Computed values

compound & symmetry & case & functional & remark & calculated band gap [eV] & measured \\
\hline
In$_2$Al$_2$As$_3$Sb & R3m, rhombohedral & - & HSE06 hybrid DFT & - & 0.22 & - \\
IrSn & Pm-3m, cubic & - & HSE06 hybrid DFT & - & 0.00 & - \\
RbLiO$_6$ & C2/m, monoclinic & - & DFT (PBEsol) & - & 0.00 & - \\
KLiZnS2 & I-4m2 & on the lattice of RbLiZnS2 & PBEsol0 & - & 4.25 & - \\
Ba2RuPbS6 & P4/mmm & at 3 GPa & HSE06 hybrid DFT & - & 0.00 & - \\
MoS$_3$ & Pnma, orthorhombic & +2.4% equibiaxial strain in (001), other strain components zero & HSE06 hybrid DFT & - & 1.55 & - \\
BaSrRhH$_5$ & Imm2, orthorhombic & -1.2% axial strain in the [100] direction & DFT (PBEsol) & - & 0.46 & - \\
Ag$_2$PdAuSn$_2$ & P4/nmm, tetragonal & - & HSEsol & - & 0.00 & - \\
SrCu$_6$F$_8$ & R-3, rhombohedral & biaxial ε$_∥$ = +0.75%, (0001) plane & evGW0@r²SCAN & - & 1.91 & - \\
VPd$_6$In & P4/mmm, tetragonal & external pressure of 2.5 GPa & HSE06 hybrid DFT & - & 0.00 & - \\
Li9NTe3 & Pm-3m & - & HSE06 hybrid DFT & - & 2.69 & - \\
Cu$_2$S$_3$ & R-3m, rhombohedral & - & HSEsol & - & 0.00 & - \\
VRh & P4/mmm & +2% uniaxial strain along [100], other dimensions held & HSE06 hybrid DFT & - & 0.00 & - \\
beta-InSe & P6$_3$/mmc, hexagonal & +2.25% [11-20]/[1-100] shear strain & rev-vdW-DF2 & - & 0.22 & InSe (P63/mmc): band gap = 1.34 eV (as the energy of the lowest free exciton, at 17 K, by optical absorption, on a single crystal) \\
nevskite (BiSe) & P-3m1 & -1.5% uniaxial strain along [1-100] & DFT-LDA & - & 0.00 & - \\
TaReTe$_4$ & Amm2, orthorhombic & - & HSE06 hybrid DFT & - & 0.00 & - \\
BaSrCuAsO & Pm & Pm order with 57% unlike pairs & r2SCAN meta-GGA & doubtful: a label or description may not fit the structure that was computed & 0.73 & - \\
S & P2$_1$/c, monoclinic & biaxial ε$_∥$ = -1%, (010) plane & revM06 & - & 4.95 & unstrained S (Fddd): band gap = 2.65 eV (direct) \\
C$_5$H$_8$Cl$_8$Ta$_2$O$_5$ & P2$_1$/c, monoclinic & - & r²SCAN+D3(BJ)-ATM & - & 3.22 & - \\
Mg$_2$YAsO$_6$ & R3, rhombohedral & R3 site ordering, fraction of unlike pairs = 54% & DD-RSH-CAM & - & 7.34 & - \\
W3Mo3Ni2 & P4mm & +1.5% shear strain between [001] and [110] & r²SCAN+rVV10 & - & 0.00 & - \\
Lu$_4$SbSe$_3$ & I4/mmm, tetragonal & - & HSE06 hybrid DFT & - & 0.00 & - \\
CuSnO$_2$ & C2/m, monoclinic & biaxial ε$_∥$ = -1.5%, (010) plane & r²SCAN+D3(BJ) & doubtful & 0.54 & - \\
WPtS2Se2 & Pm & - & HSE06+D3(BJ) & - & 0.00 & - \\
In$_2$Al$_3$As$_4$Sb & Imm2, orthorhombic & - & HSE06 hybrid DFT & - & 1.45 & - \\
Co$_6$Sn$_5$Al & Cmmm, orthorhombic & biaxial ε$_∥$ = +3.6%, (010) plane & DFT (PBEsol) & - & 0.00 & - \\
Lu$_3$SnC & Pm-3m, cubic & - & HSE06 hybrid DFT & - & 0.00 & - \\
Pd$_7$Ni$_2$Sn$_2$Sb & P-3m1, trigonal & external pressure of 4 GPa & r2SCAN meta-GGA & - & 0.00 & - \\
C$_{10}$H$_8$As$_3$O$_6$Nb & C2, monoclinic & - & DSH & - & 3.68 & - \\
L21 Ni$_2$CuSn & - & +1.5% [110]/[001] shear strain & v2-sregTM & - & 0.00 & - \\
ScTiRu$_6$B & P4$_2$/mmc, tetragonal & - & LAK & - & 0.00 & - \\
C$_{10}$H$_6$B$_2$F$_4$N$_4$ & C2/m, monoclinic & - & r²SCAN+rVV10 & - & 4.05 & - \\